## tetragonal Na2CdPbO4 in I-4m2, at 3 GPa
DFT (PBEsol) results
atomic volume: 12.6 Å³ per atom

## orthorhombic Al2TiO5 (aluminium titanate) in Cmc21, +1% uniaxial strain along [010]
DFT (PBEsol) results
atomic volume: 10.3 Å³ per atom

## tetragonal TiNb3Co8 in P-4m2, -0.5% biaxial strain in the (001) plane
DFT (PBE) results
atomic volume: 12.5 Å³ per atom

## monoclinic Bi7As3 in Cm, -3% biaxial strain in the (010) plane
DFT-LDA results
atomic volume: 28.7 Å³ per atom

## cubic MgAl2 in Fd-3m, -0.75% biaxial strain in the (001) plane
MACE-MPA-0 (machine-learned potential) results
atomic volume: 18.6 Å³ per atom

## Cu2SSe in P3m1, +1% biaxial strain in the (0001) plane
DFT-LDA results
atomic volume: 17.8 Å³ per atom

## Fe5CuSe6 in R-3, +1% biaxial strain in the (0001) plane
MACE-MPA-0 (machine-learned potential) results
atomic volume: 16.4 Å³ per atom

## rhombohedral HfTi6C7 in R-3m, -4.5% biaxial strain in the (0001) plane
GFN1-xTB (tight binding) results
atomic volume: 9.5 Å³ per atom

## trigonal VSiC2 in P3m1, +0.8% biaxial strain in the (0001) plane
DFT (PBEsol) results
atomic volume: 10.9 Å³ per atom

## beta-gallium(III) nitride
LAK results
atomic volume: 11.8 Å³ per atom
expt.: GaN (P63mc): volume 11.52 Å³/atom (diffraction)

## orthorhombic ZrTi3Si8 in Pmm2
MACE-MPA-0 (machine-learned potential) results
atomic volume: 14.9 Å³ per atom

## tetragonal PdNi9Al2 in P4/mmm, -2% biaxial strain in the (001) plane
PET-OMat-S (machine-learned potential) results
atomic volume: 11.3 Å³ per atom

## orthorhombic Ca3In2As4 in Pnnm, -3% biaxial strain in the (010) plane
DFT (PBEsol) results
atomic volume: 24.1 Å³ per atom

## AlB2-type YB2 in P6/mmm, -1.5% uniaxial strain along [1-100]
rSCAN results
atomic volume: 11.9 Å³ per atom
expt.: unstrained YB2 (P6/mmm): volume 11.98 Å³/atom (diffraction)

## trigonal Mg2Pt2TlHgSi2 in P3m1
DFT (PBE) results
atomic volume: 20.8 Å³ per atom

## monoclinic NaSH (sodium hydrogen sulfide) in P21/m
PET-OMAD-S+D3(BJ) (machine-learned potential) results
atomic volume: 15.5 Å³ per atom

## hexagonal WMo3N4 in P-6m2
DFT (PBEsol) results
atomic volume: 10.0 Å³ per atom

## tetragonal Cu3PTe4 in I-42m
PET-OMat-S (machine-learned potential) results
atomic volume: 26.1 Å³ per atom

## PdNiGe2 in Pmc21, -1.5% biaxial strain in the (001) plane
DFT (PBEsol) results
atomic volume: 14.3 Å³ per atom

## trigonal S (sulphur) in P3121
CHGNet 0.3.0 (machine-learned potential) results
atomic volume: 37.9 Å³ per atom
expt.: S (Fddd): volume 25.76 Å³/atom (298 K, diffraction)

## rhombohedral Pd3AgSn in R3m
DFT (PBEsol) results
atomic volume: 16.7 Å³ per atom

## trigonal Y3AlAs4 in P3m1, at 8 GPa
SCAN results
remark: doubtful: the cell's symmetry or starting geometry may have kept it from a lower structure
atomic volume: 25.5 Å³ per atom

## orthorhombic KTaO3 (KTO) in Cmcm
DFT (PBE) results
atomic volume: 20.6 Å³ per atom
expt.: KTaO3 (Pm-3m): volume 12.69 Å³/atom (298 K, diffraction)

## rhombohedral MgZnO2 in R3m
PET-OMAD-S (machine-learned potential) results
atomic volume: 11.9 Å³ per atom

## SrPbRu2O6 in I-42m, -1% biaxial strain in the (110) plane
DFT (PBEsol) results
atomic volume: 11.9 Å³ per atom

## Ag3In in P-6m2
DFT (r2SCAN) results
atomic volume: 18.8 Å³ per atom
expt.: Ag3In (Pm-3m): volume 17.79 Å³/atom (diffraction)

## argutite (germania), -2.4% uniaxial strain along [001]
rSCAN results
atomic volume: 9.2 Å³ per atom
expt.: unstrained GeO2 (P42/mnm): volume 9.26 Å³/atom (diffraction)

## PbSi3CGe3 in R3m, at 6 GPa
DFT (PBEsol) results
atomic volume: 18.8 Å³ per atom

## InAlAsSb in P3m1
DFT-LDA results
atomic volume: 27.8 Å³ per atom

## trigonal ScAlN2 in P3m1
DFT (PBE) results
atomic volume: 12.6 Å³ per atom

## monoclinic Ru3IrO8 in C2/m
DFT (r2SCAN) results
atomic volume: 10.5 Å³ per atom

## cubic La2ScInO6 in Fm-3m
DFT (PBE) results
atomic volume: 14.0 Å³ per atom